Calculated properties

formula & space group & system & method & remark & result & measured \\
\hline
SrGaAlSe4 & P4/nbm & (101) surface, 9.6 Å film & hybrid DFT (HSE06) & - & ionization potential 6.33 eV & - \\
Zn$_2$Si$_3$O$_8$ & C2/m & S$_\text{O}$ defect (site 1 of 4), 1 in every 24 substituted & hybrid DFT (HSE06) & - & calculated largest energy gap near the Fermi level 4.797 eV; calculated occupied-unoccupied gap 4.797 eV & - \\
MgAg$_2$Ga$_5$ & Pbam & Si$_\text{Ga}$ defect (site 2 of 3), 1 in every 20 substituted & hybrid DFT (HSE06) & - & substitution energy 0.78 eV & - \\
RbScCr$_2$O$_8$ & C2/m & Li$_\text{i}^{×}$ defect, supercell of 36 atoms & DD-RSH-CAM & - & calculated occupied-unoccupied gap 5.374 eV; total magnetization of the cell 1 Bohr magnetons; max. atomic spin moment m$_s$ 1.036 Bohr magnetons & - \\
ordered Ta$_2$W$_{0.5}$Mo$_{0.5}$ & - & film with its surfaces parallel to the (110) planes, thickness ~9 Å, Ti replacing the outermost W atoms & DFT (r2SCAN) & - & workfunction 4.79 eV & - \\
TiNbMoGa & P4mm & - & DFT (r2SCAN) & - & a-axis lattice constant 3.276 Å; length of lattice vector c 6.018 Å & - \\
InAlAsSb & P3m1 & (11$\bar{2}$0) surface plane, 4.3 Å thick layer & WC & - & ionization potential 5.21 eV & - \\
Ba$_2$WO$_5$ & Pnma & Pb$_\text{W}$ defect, 1 in every 4 substituted & mTASK & - & calculated largest energy gap near the Fermi level 2.555 eV; calculated occupied-unoccupied gap 2.555 eV & undoped Ba2WO5 (Pnma): band gap 3.9 eV (powder, UV-vis diffuse reflectance) \\
La$_4$Pt$_6$ZnHgSn$_8$ & I$\bar{4}$2m & - & DFT-PBEsol & - & DOS within ~0.4 eV of E$_F$ 0.402 states/eV per atom & - \\
CuMnBiSe$_3$ & P2$_1$/m & (001) surface plane, 16.5 Å thick layer & hybrid DFT (HSE06) & not the ground state & mean nearest-neighbor separation 2.603 Å; film thickness t from the outermost nuclear positions 14.80 Å; smallest interatomic separation 2.438 Å & - \\
LiTlHgTe$_2$ & C2/m & - & hybrid DFT (HSE06) & - & smallest interatomic separation 2.800 Å & - \\
NaAuGe & Imm2 & V$_\text{Na}^{×}$ defect (site 2 of 2), supercell of 24 atoms & DFT-PBEsol & - & DOS within ~0.4 eV of E$_F$ 0.343 states/eV per atom & - \\
Sc$_3$O & P6$_3$/mcm & V$_\text{Sc}^{×}$ defect, 24-atom simulation cell, Sc-rich chemical potentials & DFT (r2SCAN) & - & formation energy 2.29 eV & - \\
Ti$_4$MoAl$_3$ & P4/mmm & Al$_\text{Mo}^{×}$ defect, supercell of 32 atoms & hybrid DFT (HSE06) & - & DOS within ~0.4 eV of E$_F$ 0.579 states/eV per atom & - \\
NpCo2 & Fd-3m & - & DFT-PBEsol & - & DOS within ~0.4 eV of E$_F$ 2.040 states/eV per atom; spin polarisation near the Fermi level 48.60 %; max. atomic spin moment m$_s$ 2.352 Bohr magnetons & ordered moment 0.5 μB (Laves phase, polycrystal, for Np, 5 K, field-induced ferromagnetic state above 25 kOe, neutron diffraction) \\
Hg$_8$S$_6$TeSe & Cm & - & DFT-PBEsol & - & alloy formation enthalpy from the Pm parent compounds Hg$_4$S$_3$Te and Hg$_4$S$_3$Se 0.668 meV/atom & - \\